Q: What does PET-OMat-S+D3(BJ) (machine-learned potential) give for CaLu2O4 (Fd-3m)?
A: The bulk modulus is 125 GPa.

Q: What does DFT (PBEsol) give for Ga₄MnRe₃Si₄ (I4mm, #107)?
A: The bulk modulus is 207 GPa.

Task: estimate the SevenNet-l3i5 (machine-learned potential) result for CuMgScZn (F4̄3m, #216).
Answer: bulk modulus 81 GPa

Task: estimate the DFT (PBEsol) result for ordered Ga₀.₂Al₀.₈N (Imm2, #44).
Answer: bulk modulus 198 GPa

Task: estimate the DFT (PBEsol) result for SrRh2Zn (R-3m).
Answer: bulk modulus 81 GPa

Q: What does PET-MAD-S 1.6 (machine-learned potential) give for CaCl₆In₂Pb (R3, #146)?
A: The bulk modulus is 19 GPa.

Q: What does HISS give for Au₃PbSr₂ (R3̄m, #166)?
A: The bulk modulus is 57 GPa.

Q: What does SevenNet-l3i5 (machine-learned potential) give for TaTi5C4Si2 (P3m1)?
A: The bulk modulus is 187 GPa.

Q: What does PET-OMAD-S (machine-learned potential) give for CdSb2 (Pna21)?
A: The bulk modulus is 36 GPa.

Q: What does PET-OMAD-S (machine-learned potential) give for Pb₄SSnTe₄ (R3m, #160)?
A: The bulk modulus is 42 GPa.

Task: estimate the MACE-MPA-0 (machine-learned potential) result for InAl2P2As (I-4m2).
Answer: bulk modulus 81 GPa

Task: estimate the MACE-MPA-0 (machine-learned potential) result for CuPtTi (P4/nmm, #129).
Answer: bulk modulus 167 GPa

Q: What does HSE06 hybrid DFT give for Ag₃InMg₄ (P4/mmm, #123)?
A: The bulk modulus is 57 GPa.

Task: estimate the DFT (PBEsol) result for Si₁₁Sn₃ (R3m, #160).
Answer: bulk modulus 76 GPa

Q: What does r2SCAN meta-GGA give for Nb₃Sb (Pm3̄n, #223)?
A: The bulk modulus is 182 GPa.

Task: estimate the MACE-MPA-0 (machine-learned potential) result for CHfN₃Nb₃ (I4mm, #107).
Answer: bulk modulus 284 GPa

In the lab, Sb2SeTe2 (R-3m) shows a bulk modulus of 44 GPa (powder, high-pressure X-ray diffraction).
Q: What does DFT (PBEsol) give for Sb₂SeTe₂ (Immm, #71)?
A: The bulk modulus is 39 GPa.

Q: What does DFT (PBEsol) give for Br₄KPdRb (Pmmm, #47)?
A: The bulk modulus is 11 GPa.

Task: estimate the HSE06 hybrid DFT result for AgIn₄Pd₂Sr (Immm, #71).
Answer: bulk modulus 65 GPa

Task: estimate the GAM result for AsBrCa₃Cl₂ (P4/mmm, #123).
Answer: bulk modulus 35 GPa

Task: estimate the DFT (PBEsol) result for AlGa₃La (I4mm, #107).
Answer: bulk modulus 73 GPa

Q: What does SevenNet-0 (machine-learned potential) give for CHf₂O (P4/nmm, #129)?
A: The bulk modulus is 201 GPa.

Q: What does PET-OMAD-S (machine-learned potential) give for GaN₃Sc₂ (P3̄m1, #164)?
A: The bulk modulus is 206 GPa.

Q: What does MACE-MPA-0 (machine-learned potential) give for Cd5SnS5Te (P3m1)?
A: The bulk modulus is 64 GPa.